Simulation summary

PET-MAD-S 1.6 (machine-learned potential) gives LaInTe$_2$ in R3m a volume of 38.4 Å³ per atom.

r²SCAN+SOC gives Au2AgZn in P4/mmm (at 8 GPa) a volume of 15.6 Å³ per atom.

HSE12s predicts that BaCu$_3$Si in R3m has a volume of 20.1 Å³ per atom.

optPBE-vdW predicts that In$_2$BNP$_2$ in Cm (-0.75% uniaxial strain along [001]) has a volume of 17.6 Å³ per atom.

vdW-DF-cx gives Mo$_6$AlGe in Pm$\bar{3}$ a volume of 14.9 Å³ per atom.

SevenNet-0 (machine-learned potential) gives BaScGeF in P4/nmm (+1% biaxial strain in the (110) plane) a volume of 25.4 Å³ per atom.

PET-OMat-S+D3(BJ) (machine-learned potential) gives beryllium monoxide in P6$_3$/m (at 1.5 GPa) a volume of 8.1 Å³ per atom. Measurements on BeO (P63mc) at ambient pressure find a volume of 6.90 Å³/atom (diffraction).

r²SCAN predicts that Mg$_2$Sc$_2$Cu in I4/mmm (-1% uniaxial strain along [100]) has a volume of 20.6 Å³ per atom.

r²SCAN gives TiIrAl$_3$ in P3m1 a volume of 16.9 Å³ per atom.

r²SCAN+D3(BJ) predicts that P$_2$Te$_3$ in C2/m has a volume of 25.9 Å³ per atom.

PET-MAD-S 1.6 (machine-learned potential) gives Ti$_4$As$_4$Te$_3$Se in C2 a volume of 20.0 Å³ per atom.

r²SCAN gives Ti5Ta in P-62m a volume of 17.5 Å³ per atom.

HSE06 predicts that TiMo2Al2 in P4/mbm has a volume of 15.3 Å³ per atom.

rev-vdW-DF2 predicts that SrPd2Sn2 in I4/mmm has a volume of 24.8 Å³ per atom.

r²SCAN gives YCo$_2$SiSb in I4mm a volume of 16.8 Å³ per atom.

LDA gives antimony monohydride in P2$_1$/m a volume of 18.8 Å³ per atom.